Computed values

Formula; Space group; Theory; Result; observed
tetragonal aluminium arsenide; P4_2/mnm; r2SCAN meta-GGA; "density 3.533 g/cm³; mean distance to the nearest neighbour 2.441 Å; lattice constant a 6.893 Å; lattice constant c 4.032 Å; mean distance from the As site to its 4 nearest neighbours 2.458 Å"; AlAs (zincblende, F-43m): density 3.717 g/cm³ (300 K)
TlIO3; R3m; HSE06 hybrid DFT; "density 6.576 g/cm³; lattice constant a 6.365 Å; lattice constant c 8.190 Å; mean distance from the Tl site to its 12 nearest neighbours 3.300 Å"; density 6.8 g/cm³ (trigonal), a = 6.344, c = 7.925 Å (298 K, X-ray powder diffraction)